r²SCAN gives orthorhombic Au2O7Se2 in Pba2, orthorhombic an average volume per atom of 15 Å³/atom. When it is measured, the volume is 14.18 Å³/atom (diffraction).
GGA-PBEsol predicts that cubic SnHgLi2 in Fm-3m, cubic has an Allen–Dynes logarithmic average frequency of 6.1 meV, a λL (clean limit) of 35 nm, a ξ_clean of 233 nm, a superconducting gap anisotropy on the Fermi surface of 38 % and a λep⟨(ħω)²⟩ of 171 meV².